| Crystal | Symmetry | Functional | Result | observed |
|---|---|---|---|---|
| HfNb<sub>2</sub>P | Cmcm | PET-OMat-S (machine-learned potential) | shear modulus (Hill average) 83.98 GPa; Young's modulus (Hill average) 215.8 GPa; Poisson's ratio (Hill average) 0.285; longitudinal speed of sound in a polycrystal 5.469 km/s; transverse speed of sound in a polycrystal 3.001 km/s; elastic Debye temperature 382.9 K | - |
| AgAuNi<sub>6</sub>In<sub>2</sub> | Cm | SevenNet-0 (machine-learned potential) | shear modulus (Hill average) 27.17 GPa; Young's modulus (Hill average) 76.27 GPa; highest zone-centre vibration of the computed cell 283.8 cm⁻¹; energy of mixing from AgNi3In and AuNi3In in the P-1 structure -0.866 meV/atom; Poisson's ratio (Hill average) 0.403; longitudinal speed of sound in a polycrystal 4.032 km/s | - |
| Fe<sub>6</sub>PtPdNi<sub>2</sub> | P4mm | MACE-MPA-0 (machine-learned potential) | shear modulus (Hill average) 57.43 GPa; Young's modulus (Hill average) 154.0 GPa; elastic constant C11 259.9 GPa; elastic constant C12 67.69 GPa; elastic constant C13 152.8 GPa; elastic constant C33 183.2 GPa | - |
| Pd<sub>3</sub>MnS<sub>4</sub> | P4<sub>2</sub>/m | MACE-MPA-0 (machine-learned potential) | shear modulus (Hill average) 26.57 GPa; Young's modulus (Hill average) 73.47 GPa; elastic constant C11 152.3 GPa; elastic constant C12 76.87 GPa; elastic constant C13 77.32 GPa; elastic constant C33 171.9 GPa | - |
| YAgHfS<sub>4</sub> | Imma | PBEsol | shear modulus (Hill average) 25.00 GPa; Young's modulus (Hill average) 67.27 GPa; Poisson's ratio (Hill average) 0.345 | - |
| FePd<sub>4</sub>Co<sub>2</sub>Pt<sub>2</sub> | C2/m | MACE-MPA-0 (machine-learned potential) | shear modulus (Hill average) 74.79 GPa; Young's modulus (Hill average) 198.3 GPa; highest zone-centre vibration of the computed cell 210.7 cm⁻¹; energy of mixing from FePd4Pt4 and FePd4Co4 in the C2/m structure 1.189 meV/atom; Poisson's ratio (Hill average) 0.326; longitudinal speed of sound in a polycrystal 4.769 km/s | - |
| WPd3 | Pmmn | EAM (force field) | shear modulus (Hill average) 37.56 GPa; Young's modulus (Hill average) 105.3 GPa; Poisson's ratio (Hill average) 0.402; longitudinal speed of sound in a polycrystal 4.169 km/s; transverse speed of sound in a polycrystal 1.686 km/s; elastic Debye temperature 226.5 K | - |
| CoPt<sub>3</sub>CuNi<sub>3</sub> | C2 | EAM (force field) | shear modulus (Hill average) 56.04 GPa; Young's modulus (Hill average) 153.7 GPa; highest zone-centre vibration of the computed cell 268.2 cm⁻¹; energy of mixing from CoPt3Ni4 and CoPt3Cu4 in the Imm2 structure 1.000 meV/atom; Poisson's ratio (Hill average) 0.371; longitudinal speed of sound in a polycrystal 4.253 km/s | - |
| Ga3TeSeS | Cm | PET-OMAD-S+D3(BJ) (machine-learned potential) | shear modulus (Hill average) 21.39 GPa; Young's modulus (Hill average) 53.72 GPa; Poisson's ratio (Hill average) 0.256 | - |
| BaPdAg<sub>2</sub>In<sub>4</sub> | R-3m | PBEsol | shear modulus (Hill average) 19.76 GPa; Young's modulus (Hill average) 53.15 GPa; elastic constant C11 108.4 GPa; elastic constant C12 54.21 GPa; elastic constant C13 35.05 GPa; elastic constant C33 69.07 GPa | - |
| Ba<sub>4</sub>CaZn | P4/mmm | PET-OMat-S (machine-learned potential) | shear modulus (Hill average) 6.70 GPa; Young's modulus (Hill average) 16.70 GPa; elastic constant C11 23.51 GPa; elastic constant C12 2.08 GPa; elastic constant C13 7.65 GPa; elastic constant C33 16.58 GPa | - |
| ZnAlSbTe | Cm | PBEsol | shear modulus (Hill average) 26.23 GPa; Young's modulus (Hill average) 67.24 GPa; Poisson's ratio (Hill average) 0.281; longitudinal speed of sound in a polycrystal 4.175 km/s; transverse speed of sound in a polycrystal 2.302 km/s; elastic Debye temperature 249.6 K | - |
| MgZn<sub>5</sub>O<sub>6</sub> | C2/m | rigid-ion Morse (force field) | shear modulus (Hill average) 111.4 GPa; Young's modulus (Hill average) 278.7 GPa; Poisson's ratio (Hill average) 0.251; longitudinal speed of sound in a polycrystal 7.031 km/s; transverse speed of sound in a polycrystal 4.054 km/s; elastic Debye temperature 641.2 K | - |
| SrCaAu<sub>4</sub>Al<sub>2</sub> | C2/m | PET-OMat-S (machine-learned potential) | shear modulus (Hill average) 25.03 GPa; Young's modulus (Hill average) 64.76 GPa; highest zone-centre vibration of the computed cell 285.0 cm⁻¹; energy of mixing from CaAu2Al and SrAu2Al in the P63/mmc structure 14.08 meV/atom; Poisson's ratio (Hill average) 0.294; longitudinal speed of sound in a polycrystal 3.146 km/s | - |
| SrMgSe<sub>2</sub> | R-3m | PET-MAD-S 1.6 (machine-learned potential) | shear modulus (Hill average) 31.84 GPa; Young's modulus (Hill average) 80.03 GPa; elastic constant C11 91.29 GPa; elastic constant C12 36.18 GPa; elastic constant C13 35.07 GPa; elastic constant C33 98.30 GPa | - |
| Zn<sub>3</sub>HgSe<sub>2</sub>Te<sub>2</sub> | Amm2 | MACE-MPA-0 (machine-learned potential) | shear modulus (Hill average) 18.64 GPa; Young's modulus (Hill average) 49.18 GPa; Poisson's ratio (Hill average) 0.319; longitudinal speed of sound in a polycrystal 3.448 km/s; transverse speed of sound in a polycrystal 1.776 km/s; elastic Debye temperature 193.9 K | - |
| Hf<sub>2</sub>TaGe<sub>6</sub> | C222 | PET-OMAD-S (machine-learned potential) | shear modulus (Hill average) 88.48 GPa; Young's modulus (Hill average) 216.8 GPa; Poisson's ratio (Hill average) 0.225; longitudinal speed of sound in a polycrystal 4.821 km/s; transverse speed of sound in a polycrystal 2.872 km/s; elastic Debye temperature 370.0 K | - |
| Hf<sub>2</sub>ZrScAl<sub>6</sub> | C2 | PET-OMat-S (machine-learned potential) | shear modulus (Hill average) 62.77 GPa; Young's modulus (Hill average) 156.1 GPa; highest zone-centre vibration of the computed cell 378.6 cm⁻¹; energy of mixing from HfZrAl3 and HfScAl3 in the C2 structure 2.251 meV/atom; Poisson's ratio (Hill average) 0.243; longitudinal speed of sound in a polycrystal 5.629 km/s | - |
| Mg<sub>2</sub>Pd<sub>3</sub>Sn | C2/m | PET-OMAD-S (machine-learned potential) | shear modulus (Hill average) 36.03 GPa; Young's modulus (Hill average) 97.53 GPa; elastic constant C11 179.4 GPa; elastic constant C12 80.40 GPa; elastic constant C13 68.77 GPa; elastic constant C33 202.8 GPa | - |
| MgZnSiO<sub>4</sub> | P2/m | SevenNet-0+D3(BJ) (machine-learned potential) | shear modulus (Hill average) 77.28 GPa; Young's modulus (Hill average) 200.2 GPa; highest zone-centre vibration of the computed cell 830.6 cm⁻¹; Poisson's ratio (Hill average) 0.295; longitudinal speed of sound in a polycrystal 7.455 km/s; transverse speed of sound in a polycrystal 4.018 km/s | - |
| AgCd<sub>2</sub>TlS<sub>4</sub> | I-42m | PBEsol | shear modulus (Hill average) 15.80 GPa; Young's modulus (Hill average) 43.55 GPa; elastic constant C11 71.14 GPa; elastic constant C12 54.50 GPa; elastic constant C13 53.46 GPa; elastic constant C33 70.44 GPa | - |
| L12 VPd<sub>3</sub> | - | PBEsol | shear modulus (Hill average) 97.90 GPa; Young's modulus (Hill average) 254.6 GPa; elastic constant C11 300.5 GPa; elastic constant C12 168.5 GPa; elastic constant C44 127.5 GPa; largest spin moment on one atom 1.309 μB | VPd3 (I4/mmm): shear modulus = 75.5 GPa (ultrasonic sound velocities at 10 MHz) |
| CoPt2Pd2 | I4/mmm | PET-OMat-S (machine-learned potential) | shear modulus (Hill average) 70.92 GPa; Young's modulus (Hill average) 188.4 GPa; elastic constant C11 326.2 GPa; elastic constant C12 95.34 GPa; elastic constant C13 142.3 GPa; elastic constant C33 236.8 GPa | - |
| Co<sub>2</sub>CuAgAl<sub>4</sub> | C222 | MACE-MPA-0 (machine-learned potential) | shear modulus (Hill average) 62.18 GPa; Young's modulus (Hill average) 163.5 GPa; highest zone-centre vibration of the computed cell 439.9 cm⁻¹; energy of mixing from CoCuAl2 and CoAgAl2 in the Cmme structure 10.18 meV/atom; Poisson's ratio (Hill average) 0.314; longitudinal speed of sound in a polycrystal 6.059 km/s | - |
| Bi<sub>4</sub>TeSe<sub>3</sub>S<sub>2</sub> | Cm | PET-MAD-S 1.6+D3(BJ) (machine-learned potential) | shear modulus (Hill average) 21.12 GPa; Young's modulus (Hill average) 52.85 GPa; highest zone-centre vibration of the computed cell 206.5 cm⁻¹; energy of mixing from Bi2Te2S and Bi2Se2S in the C2/m structure 0.922 meV/atom; Poisson's ratio (Hill average) 0.251 | - |
| Y6LuGaO | F-43m | SevenNet-l3i5 (machine-learned potential) | shear modulus (Hill average) 12.62 GPa; Young's modulus (Hill average) 34.47 GPa; highest zone-centre vibration of the computed cell 299.3 cm⁻¹; energy of mixing from Y6Ga2O and Y6Lu2O in the Fm-3m structure 39.86 meV/atom; Poisson's ratio (Hill average) 0.366; longitudinal speed of sound in a polycrystal 3.222 km/s | - |
| Zn<sub>6</sub>Hg<sub>2</sub>S<sub>6</sub>TeSe | Imm2 | Stillinger-Weber (force field) | shear modulus (Hill average) 27.77 GPa; Young's modulus (Hill average) 74.26 GPa; highest zone-centre vibration of the computed cell 434.4 cm⁻¹; energy of mixing from Zn3HgS3Se and Zn3HgS3Te in the Amm2 structure 3.380 meV/atom; Poisson's ratio (Hill average) 0.337; longitudinal speed of sound in a polycrystal 4.541 km/s | - |
| Ca3Al2O6 | I4/mmm | SevenNet-0+D3(BJ) (machine-learned potential) | shear modulus (Hill average) 68.25 GPa; Young's modulus (Hill average) 174.2 GPa; elastic constant C11 195.5 GPa; elastic constant C12 147.6 GPa; elastic constant C13 57.17 GPa; elastic constant C33 255.8 GPa | Ca3Al2O6 (Pa-3): Young's modulus = 145 GPa |
| Ba<sub>2</sub>Ca<sub>2</sub>P<sub>2</sub>O | I4/mmm | PBEsol | shear modulus (Hill average) 34.57 GPa; Young's modulus (Hill average) 85.29 GPa; elastic constant C11 116.3 GPa; elastic constant C12 32.25 GPa; elastic constant C13 23.50 GPa; elastic constant C33 93.31 GPa | - |
| Rb<sub>2</sub>SrZn<sub>2</sub>Se<sub>4</sub> | C2/m | MACE-MPA-0 (machine-learned potential) | shear modulus (Hill average) 11.67 GPa; Young's modulus (Hill average) 29.57 GPa; highest zone-centre vibration of the computed cell 202.5 cm⁻¹; Poisson's ratio (Hill average) 0.266; longitudinal speed of sound in a polycrystal 2.939 km/s; transverse speed of sound in a polycrystal 1.659 km/s | - |
| Zn<sub>4</sub>HfSn<sub>3</sub>O<sub>12</sub> | P-1 | MACE-MPA-0 (machine-learned potential) | shear modulus (Hill average) 80.75 GPa; Young's modulus (Hill average) 210.0 GPa; highest zone-centre vibration of the computed cell 703.2 cm⁻¹; Poisson's ratio (Hill average) 0.300; longitudinal speed of sound in a polycrystal 6.295 km/s; transverse speed of sound in a polycrystal 3.362 km/s | - |
| FePtCuNi<sub>2</sub> | Pm | EAM (force field) | shear modulus (Hill average) 51.51 GPa; Young's modulus (Hill average) 139.1 GPa; highest zone-centre vibration of the computed cell 288.4 cm⁻¹; energy of mixing from FePtNi3 and FePtCu3 in the R3m structure 7.968 meV/atom; Poisson's ratio (Hill average) 0.351; longitudinal speed of sound in a polycrystal 4.304 km/s | - |